{"compound": "MnHf3Se7", "space_group": "P-3", "method": "hybrid DFT (HSE06)", "calculated direct band gap [eV]": 1.61}
{"compound": "Li2MgSnSe4", "space_group": "I-42m", "method": "hybrid DFT (HSE06)", "calculated direct band gap [eV]": 2.52, "calculated energy gap including spin-orbit interaction [eV]": 2.39, "experiment": "Li2MgSnSe4 (orthorhombic diamond-like, Pmn21): band gap = 2.62 eV (powder, 300 K, UV-vis-NIR diffuse reflectance); Li2MgSnSe4 (orthorhombic): band gap = 2.62 eV"}